Crystal, Space group, Case, Functional, Result, measured
HfTiNb2C2N2, P3m1, +2% uniaxial strain along [11-20], PBE, density of states within about 0.2 eV of the Fermi energy 0.224 states/eV per atom, -
hcp iridium, "P63/mmc, no. 194", -, LDA, density of states within about 0.2 eV of the Fermi energy 1.134 states/eV per atom, -
Ti3InN4, "Pm-3m, no. 221", -, LDA, density of states within about 0.2 eV of the Fermi energy 0.450 states/eV per atom; E_Hill 383.6 GPa; elastic modulus C11 488.9 GPa; elastic modulus C12 171.2 GPa; elastic modulus C44 146.2 GPa, -
Heusler MoCo2Si, "Fm-3m, no. 225", -, AM05, density of states within about 0.2 eV of the Fermi energy 1.699 states/eV per atom; average vF 1.771 10⁵ m/s; near-EF spin polarization -39.01 %; highest spin moment of any atom 0.655 μ_B, -
L11 PtCu, "R-3m, no. 166", -, PBEsol, density of states within about 0.2 eV of the Fermi energy 0.424 states/eV per atom; average vF 7.465 10⁵ m/s, -
Sc4COCl4, -, two-dimensional (2D) nanosheet, PBE, density of states within about 0.2 eV of the Fermi energy 0.302 states/eV per atom, -
AgCuAu2Sn2, Immm, +1.5% uniaxial strain along [001], PBE+D3(BJ), density of states within about 0.2 eV of the Fermi energy 0.340 states/eV per atom, -
MgReSbBi, "I4/mmm, no. 139", at 2 GPa, PBEsol, density of states within about 0.2 eV of the Fermi energy 0.790 states/eV per atom, -
Hf2Ti3B2C3, "Cm, no. 8", -0.5% biaxial strain in the (010) plane, PBE, density of states within about 0.2 eV of the Fermi energy 0.304 states/eV per atom; strain energy 1.137 meV/atom; avg. in-plane stress (+ = tension) -2.588 GPa, -
SrZrPd4Al4, P4mm, on the lattice of SrZrPd4Ga4, PBE, density of states within about 0.2 eV of the Fermi energy 0.666 states/eV per atom, -
InGa3Te4, "P3m1, no. 156", "+2% biaxial strain in the (0001) plane, other dimensions held", rev-vdW-DF2, density of states within about 0.2 eV of the Fermi energy 0.024 states/eV per atom, -
ScTaC2, "P63/mmc, no. 194", -, PBE, density of states within about 0.2 eV of the Fermi energy 0.143 states/eV per atom, -
CoPt, "Pm-3m, no. 221", -, PW91, density of states within about 0.2 eV of the Fermi energy 1.670 states/eV per atom; average vF 2.454 10⁵ m/s; near-EF spin polarization -87.53 %; highest spin moment of any atom 1.983 μ_B, "CoPt (P4/mmm): ordered moment = 1.7 μB (for Co, on a powder)"
Ba2HfVO6, "P4/mmm, no. 123", -, LDA, density of states within about 0.2 eV of the Fermi energy 0.304 states/eV per atom; near-EF spin polarization 76.37 %; highest spin moment of any atom 0.585 μ_B, -
rutile WO2, P42/mnm, -, PBEsol+U, density of states within about 0.2 eV of the Fermi energy 0.250 states/eV per atom, -
niobium disulfide, -, two-dimensional (2D) nanosheet, BLYP, density of states within about 0.2 eV of the Fermi energy 0.924 states/eV per atom, -
Pd4Ni2Si3, "Amm2, no. 38", -, PBEsol, density of states within about 0.2 eV of the Fermi energy 0.228 states/eV per atom, -
ZrTiSi2, "P-6m2, no. 187", -, r²SCAN, density of states within about 0.2 eV of the Fermi energy 0.213 states/eV per atom, -
SnSi3CGe3, "Pm, no. 6", +3% biaxial strain in the (001) plane, GFN1-xTB (tight binding), density of states within about 0.2 eV of the Fermi energy 0.194 states/eV per atom; strain energy 10.44 meV/atom; avg. in-plane stress (+ = tension) 2.939 GPa, -
NbW2CN2, "C2, no. 5", +1.5% shear strain between [100] and [010], LDA, density of states within about 0.2 eV of the Fermi energy 0.296 states/eV per atom, -
WNb3, "Pmma, no. 51", -, PBE, density of states within about 0.2 eV of the Fermi energy 1.053 states/eV per atom, -
TaNbS2Te2, "P-6m2, no. 187", "+3% biaxial strain in the (0001) plane, other dimensions held", PBE+D3(BJ), density of states within about 0.2 eV of the Fermi energy 0.890 states/eV per atom; strain energy 20.81 meV/atom; avg. in-plane stress (+ = tension) 5.125 GPa, -
copper gallium sulfide, "R-3m, no. 166", +1.5% biaxial strain in the (0001) plane, revTPSS, density of states within about 0.2 eV of the Fermi energy 0.331 states/eV per atom; average vF 3.986 10⁵ m/s, -
indium nitride, "P-6m2, no. 187", started as WC type, PBE+D3(BJ), density of states within about 0.2 eV of the Fermi energy 0.165 states/eV per atom; average vF 3.950 10⁵ m/s; ΔE relative to the WZ phase 524.4 meV/atom, -